GGA-PBEsol predicts that SrIrSi(100) (#129) (12.2 Å film) has a density of electronic states g(E) within roughly 0.2 eV on either side of the Fermi level of 0.643 states/eV per atom. PET-OMAD-S (machine-learned potential) predicts that ScHf2Zr4 (R-3m) (remark: without LO-TO splitting) has a maximum zone-center phonon frequency (no LO-TO splitting) of 158 cm-1. SevenNet-0 (machine-learned potential) predicts that Sr₂LaAg₆ (#191) has a softest optical mode frequency at q = 0 (negative if unstable) of 52.32 cm-1. MACE-MPA-0 (machine-learned potential) predicts that Sr₂Sn (#62) has a V/N of 37.8 Å3/atom. Experiment gives Sr2Sn (Pnma) a volume of 37.94 Å³/atom (diffraction). GGA-PBEsol predicts that Fe₄Pt₄Ni(100) (#139) (12.1 Å film) has a mean distance to the closest neighbouring atom of 2.561 Å, a z_max − z_min of the slab's atomic positions of 10.65 Å and a closest atom–atom distance of 2.428 Å. DFT-LDA predicts that Ta₅Mo₄(110) (#139) (20.4 Å film) (remark: doubtful: it includes the strain energy of another functional's geometry) has a surface energy γ of 3.13 J/m². HSE predicts that the v_F× defect (site 5 of 5) in NaHf₂VF₁₁ (#12) (30-atom cell) has a mean outward displacement of first-shell atoms from the defect site of -0.057 Å and a maximum change in position of a host atom of 0.275 Å. r²SCAN gives Ba₂PdCuP₂(112̄0) (#187) (6.2 Å film) a density of electronic states g(E) within roughly 0.2 eV on either side of the Fermi level of 0.564 states/eV per atom. MACE-MPA-0 (machine-learned potential) gives the V_Se× defect (site 4 of 5) in TaSn₄Se₁₀ (#164) (45-atom cell, from the pure elements) (remark: doubtful: it includes the strain energy of another functional's geometry) a defect formation enthalpy ΔHf of 0.55 eV. GGA-PBEsol predicts that the Ga_Pb defect (site 1 of 4) in Pb₇Se₅Te₂ (#12) (1 in 21) has a substitutional energy of 0.99 eV. r²SCAN+rVV10 predicts that PdCd (#123) (remark: doubtful: it includes the strain energy of another functional's geometry) has a heat of formation of -0.45 eV atom⁻¹. GGA-PBEsol gives CdSr3CaO5 (Cm) a heat of formation of -2.51 eV atom⁻¹. r²SCAN gives NaPoSe₂(001) (#141) (11.9 Å film) a surface energy γ of 0.32 J/m². HSEsol predicts that the Hᵢ× defect in Y₂Pt₄Ge₃Si (#115) (30-atom cell) has a density of electronic states g(E) within roughly 0.4 eV on either side of the Fermi level of 0.302 states/eV per atom. GGA-PBEsol gives MnFeCoNi(112̄0) (#156) (6.1 Å film) (remark: doubtful: the cells may differ in a second way, such as a distortion that only some of them made, so their differences needn't come from the stated change) a density of electronic states g(E) within roughly 0.2 eV on either side of the Fermi level of 1.128 states/eV per atom, a spin polarisation in the vicinity of the Fermi level of -44.07 % and a max. atomic spin moment ms of 3.840 μB. HSE predicts that Pt substituting for Au in Mg2Y3Au2AgIn (Cm) (1 in 6) has a substitutional energy of -0.94 eV. r²SCAN+rVV10 predicts that W₈Cr(100) (#139) (9.4 Å film) has a work function Φ of 4.35 eV. GGA-PBEsol gives MnFe4Ni15 (P4/mmm) a heat of formation of -0.09 eV atom⁻¹. PET-MAD-S 1.6+D3(BJ) (machine-learned potential) predicts that Po₆Bi₄As₂Se₃ (#12) has a bulk modulus B0 of 20 GPa. HSE predicts that the Zn_Ga defect (site 3 of 4) in Ga₂AsSb (#31) (1 in 16) has a substitutional energy of 0.69 eV. r²SCAN gives the S_Se defect (next to 3 Cr and 1 Mn) in AgCr₄MnSe₈ (#119) (1 in 16) a density of electronic states g(E) within roughly 0.4 eV on either side of the Fermi level of 0.269 states/eV per atom, a spin polarisation in the vicinity of the Fermi level of 66.00 %, a total magnetic moment per cell of 32 μB and a max. atomic spin moment ms of 4.286 μB. HSE predicts that Nb2RuCo3 (P63/mmc) has a calculated E_gap of 0.00 eV. DFT-LDA predicts that the (100) surface of Zr3CoGe2 (Pnma) (10.6 Å film) has a density of electronic states g(E) within roughly 0.2 eV on either side of the Fermi level of 0.736 states/eV per atom. HSE predicts that Y₄SnTe₄(010) (#12) (4.3 Å film) (remark: doubtful: it includes the strain energy of another functional's geometry) has a surface energy γ of 0.64 J/m².